HfZr₂N₃ (space group P3̄m1, trigonal) (+2% (0001) biaxial strain) was studied in GGA-PBE, where its volume equals 12.3 Å3/atom.
Hf₂N₂S (space group P6₃/mmc, hexagonal) was studied in GGA-PBE, where its volume equals 14.5 Å3/atom.
Within GGA-PBE, ordered Si₀.₅Ge₀.₅S₂ (space group P2₁, monoclinic) is found to have a volume of 25.3 Å3/atom.
Experiment gives unstrained RbVCl3 (P63/mmc) a volume of 25.77 Å³/atom (diffraction). Within MACE-MPA-0 (machine-learned potential), RbVCl₃ (space group P6₃/mmc, hexagonal) (+1.5% (0001) biaxial strain) is found to have a volume of 27.3 Å3/atom.
NiAu₂InSn (space group P3m1, trigonal) (pressurized to 1.5 GPa) was studied in GGA-PBE, where its volume equals 20.2 Å3/atom.
TiWO₅ (space group Pm, monoclinic) (+1% (001) biaxial strain) was studied in GGA-PBEsol, where its volume equals 12.0 Å3/atom.
Within DFT-LDA, LaYCu₂Sb₄ (space group P4mm, tetragonal) (under uniaxial strain of +2.4% in the [100] direction) is found to have a volume of 22.8 Å3/atom.
Within MACE-MPA-0+D3(BJ) (machine-learned potential), BaPbHf2O6 (space group Cm) is found to have a volume of 14.5 Å3/atom.
Within GGA-PBE, Y₂Cr₁₂Sb₇ (space group P3, trigonal) is found to have a volume of 19.1 Å3/atom.
ordered Ge₀.₆₂₅Si₀.₃₇₅ (space group P3m1, trigonal) (+2.4% (0001) biaxial strain) was studied in PET-OMat-S (machine-learned potential), where its volume equals 23.3 Å3/atom.
SrTiB₄C₄ (space group P4/m, tetragonal) was studied in GGA-PBEsol, where its volume equals 9.7 Å3/atom.
Co₂AlPb₂ (space group P3̄m1, trigonal) (-1% (0001) biaxial strain) was studied in MACE-MPA-0 (machine-learned potential) (remark: doubtful: it relaxed to a cell whose proportions differ from the given one's by over 8%), where its volume equals 20.6 Å3/atom.
CuSnZnO₃ (space group P4mm, tetragonal) was studied in DFT-LDA (remark: doubtful: it relaxed to a cell whose proportions differ from the given one's by over 8%), where its volume equals 13.0 Å3/atom.
Within PET-OMAD-S (machine-learned potential), SrCaSn₂O₆ (space group Fm3̄m, cubic) (pressurized to 2.5 GPa) is found to have a volume of 13.0 Å3/atom.
In the lab, Si3N4 (P63/m) at ambient pressure shows a volume of 10.39 Å³/atom (200 K, diffraction). Within PET-MAD-S 1.6 (machine-learned potential), willemite-II Si₃N₄ (space group I4̄3d, cubic) (pressurized to 15 GPa) is found to have a volume of 9.1 Å3/atom.
In the lab, GaP (F-43m) shows a volume of 20.24 Å³/atom (diffraction). 3C-GaP was studied in DFT-LDA, where its volume equals 19.5 Å3/atom.
ordered Cd₀.₅Zn₀.₅O (space group P3m1, trigonal) was studied in SevenNet-0 (machine-learned potential), where its volume equals 14.6 Å3/atom.
IrMoO₅ (space group Amm2, orthorhombic) (-2.4% (001) biaxial strain) was studied in MACE-MPA-0 (machine-learned potential), where its volume equals 13.2 Å3/atom.
When unstrained LiO (P63/mmc) is measured, the volume is 8.37 Å³/atom (diffraction). hexagonal LiO (under uniaxial strain of -0.8% in the [112̄0] direction) was studied in GGA-PBEsol, where its volume equals 8.1 Å3/atom.
TaSiC₂ (space group P3m1, trigonal) was studied in DFT-LDA, where its volume equals 12.0 Å3/atom.
HfMg (space group P-6m2) was studied in WC, where its volume equals 21.3 Å3/atom.
Within GGA-PBE, Dy6Co2In (space group Immm) is found to have a volume of 25.0 Å3/atom.
ScIn3C3 (space group P63/mmc) was studied in PET-OMat-S (machine-learned potential), where its volume equals 15.8 Å3/atom.
Within GGA-PBEsol, Hf₆AlSiC₄ (space group P6̄m2, hexagonal) is found to have a volume of 14.6 Å3/atom.
When unstrained Ca3PbO (Pm-3m) is measured, the volume is 22.77 Å³/atom (diffraction). Within r2SCAN+rVV10, antiperovskite Ca₃PbO (under uniaxial strain of +2% in the [110] direction) is found to have a volume of 22.9 Å3/atom.
As measured, unstrained SnP3 (R-3m) has a volume of 20.65 Å³/atom (diffraction). Within PET-OMat-S (machine-learned potential), SnP₃ (space group R3̄m, rhombohedral) (under uniaxial strain of +4.5% in the [0001] direction) is found to have a volume of 22.0 Å3/atom.
TaV₂MoO₆ (space group R3, rhombohedral) was studied in GGA-PBE, where its volume equals 10.6 Å3/atom.
SrHfZn₂ (space group P4/mmm, tetragonal) (under uniaxial strain of +2% in the [001] direction) was studied in GGA-PBEsol, where its volume equals 21.3 Å3/atom.
Within rSCAN, TiSiC2 (space group R3m) is found to have a volume of 11.7 Å3/atom.
AgIn (space group P6̄m2, hexagonal) (+3% (0001) biaxial strain) was studied in r2SCAN+rVV10, where its volume equals 20.9 Å3/atom.
Measurements on unstrained MgGd2Ge2 (P4/mbm) find a volume of 22.77 Å³/atom (diffraction). Within SevenNet-0 (machine-learned potential), MgGd₂Ge₂ (space group P4/mbm, tetragonal) (-0.5% (100) biaxial strain) is found to have a volume of 23.1 Å3/atom.
Measurements on CsHgCl3 (Pm-3m) find a volume of 32.20 Å³/atom (diffraction). cubic CsHgCl3 (space group Pm-3m) was studied in GGA-PBE, where its volume equals 31.5 Å3/atom.